Computed values

PBE0 run on NiPdAg2O4 (P2/m), +2% biaxial strain in the (001) plane finished: mean atomic volume = 12.8 Å^3/atom
MACE-MPA-0 (machine-learned potential) run on Ga2S2Te (I41md, #109), +1.5% (110) biaxial strain finished: mean atomic volume = 27.8 Å^3/atom
rigid-ion Morse (force field) run on CaO (calcia) finished: mean atomic volume = 13.6 Å^3/atom; vs experimental value: volume 13.92 Å³/atom (300 K, diffraction)
DFT-PBEsol run on calcium cobalt silver germanide CaCoAgGe2 (F222, #22) finished: mean atomic volume = 17.8 Å^3/atom